First-principles data

PBEsol gives rhombohedral germanium(II) sulfide (R3m, No. 160) (-1.5% biaxial strain in the (0001) plane) an energy relative to the unstrained cell of 3.642 meV/atom and a mean in-plane stress, positive in tension of -1.886 GPa.
PBEsol predicts that wurtzite GaP (P63mc) has an energy relative to the zinc blende structure of 8.20 meV/atom.
PBE gives V2GaN MAX phase (-1% uniaxial strain along [0001]) a lattice constant a of 2.935 Å, a lattice constant c of 12.64 Å, a density of 6.538 g/cm³, a mean distance to the nearest neighbour of 2.174 Å, a shortest distance from N to its first shell of neighbours of 2.000 Å and a longest distance from N to its first shell of neighbours of 2.000 Å. Measurements on unstrained V2GaN (Cr2AlC type, P63/mmc) find c = 12.93 Å.
revPBE gives covellite CuS (P63/mmc) a theoretical band gap of 0.00 eV.
revTPSS gives tetragonal TiGeO4 (P-421m, No. 113) a theoretical smallest direct gap of 1.648 eV.
PET-OMat-S (machine-learned potential) gives hexagonal Co6ZrVGe5 (P-6m2, No. 187) a bulk modulus of 176 GPa.
AM05 predicts that hexagonal manganese diboride (P6/mmm, No. 191) has a density of states within about 0.4 eV of the Fermi level of 0.280 states/eV per atom and a largest spin moment on one atom of 2.168 μB. Experimentally, it has an ordered moment of 2.6 μB (for Mn, by neutron diffraction).
PBE+D3(BJ) gives HfPtS2Se2 (Pm) (+3% shear strain between [010] and [100]) (remark: without LO-TO splitting) a top optical phonon of 328 cm⁻¹.
MS2 gives In3AlSb4 (P3m1) (remark: doubtful: it includes the strain energy of another functional's geometry) an energy of formation of -0.11 eV per atom.
PBEsol gives fcc lutecium a volume of 27.6 Å³ per atom. Experimentally, Lu (P63/mmc) has a volume of 29.69 Å³/atom (diffraction).
SevenNet-l3i5 (machine-learned potential) gives KAgIn2Se4 (I-4) (at 8 GPa) a volume of 23.9 Å³ per atom.
PBEsol gives orthorhombic B4NP2As (Amm2, No. 38) (at 8 GPa) a volume of 10.2 Å³ per atom.
revTPSS gives orthorhombic PbTiO2Se (Pmm2, No. 25) a theoretical band gap of 0.00 eV.
PBEsol predicts that Heusler MnCo2Ga has a net moment of 1.02 μB per atom. As measured, MnCo2Ga (Fm-3m) has a saturation moment per atom of 1.02 μB.
revTPSS gives rhombohedral diiron trioxide (R-3c, No. 167) a net moment of 0.40 μB per atom. In the lab, Fe2O3 (γ) shows a saturation moment per atom of 0.46 μB (0 K).
PBE+U predicts that tetragonal Sr5Fe2MoO10 (I4/mmm, No. 139) has a largest spin moment on one atom of 4.250 μB.
r2SCAN+SOC gives bcc caesium a density of states within about 0.2 eV of the Fermi level of 1.183 states/eV per atom and a mean Fermi velocity of 6.147 10⁵ m/s.
LDA predicts that trigonal In2GaAlN4 (P3m1, No. 156) (P3m1 order with 20% unlike pairs) (remark: doubtful: it includes the strain energy of another functional's geometry) has an energy of formation of -0.79 eV per atom.
PBEsol gives orthorhombic HfWO5 (Pmma, No. 51) (at 2.5 GPa) (remark: without LO-TO splitting) a top optical phonon of 982 cm⁻¹.
PET-MAD-S 1.6+D3(BJ) (machine-learned potential) gives Na2TaBiO6 (Fm-3m) (at 12 GPa) a volume of 12.2 Å³ per atom.
PBE+D3(BJ) gives hexagonal NbVW2S4Se4 (P-6m2, No. 187) a net moment of 0.06 μB per atom.
PET-OMat-S (machine-learned potential) predicts that Ge13Si3 (Cm) has an energy of formation of 0.01 eV per atom.
PBEsol+D3(BJ) predicts that tetragonal NaBaIn2GaP4 (P-42m, No. 111) (-3% uniaxial strain along [001]) (remark: doubtful) has a density of states within about 0.2 eV of the Fermi level of 0.055 states/eV per atom.
PET-OMat-S (machine-learned potential) gives trigonal AgCuCo (P3m1, No. 156) (remark: not the ground state) a volume of 13.6 Å³ per atom.
PBE predicts that tetragonal MnNiAl2 (P4/mmm, No. 123) has a density of states within about 0.2 eV of the Fermi level of 0.450 states/eV per atom, a mean Fermi velocity of 4.447 10⁵ m/s, a spin polarisation near the Fermi level of -22.34 % and a largest spin moment on one atom of 2.198 μB.
PBE predicts that tetragonal Fe3Ni2In8 (I-42m, No. 121) has a net moment of 0.16 μB per atom.
HSE06@PBE predicts that monoclinic Ge2NPO (Cc, No. 9) (+1.2% biaxial strain in the (001) plane) has a theoretical smallest direct gap of 3.361 eV.
PET-MAD-S 1.6 (machine-learned potential) predicts that trigonal InGaAs2 (P3m1, No. 156) has an energy of formation of -0.37 eV per atom.
PBEsol gives PbCdSSe (R3m) (-2% uniaxial strain along [0001]) a theoretical smallest direct gap of 0.768 eV.
PBE predicts that monoclinic Mo3Fe3GaGe (Pm, No. 6) has a mean distance from the Ga site to its 12 nearest neighbours of 2.713 Å.
PBEsol predicts that tetragonal Cu2CdSiSe4 (I-4, No. 82) (+2.4% biaxial strain in the (001) plane) has a volume of 22.4 Å³ per atom.
SevenNet-l3i5 (machine-learned potential) gives orthorhombic CrFe2 (Fmmm, No. 69) (-0.5% biaxial strain in the (001) plane) an energy relative to the unstrained cell of 0.688 meV/atom and a mean in-plane stress, positive in tension of -2.063 GPa.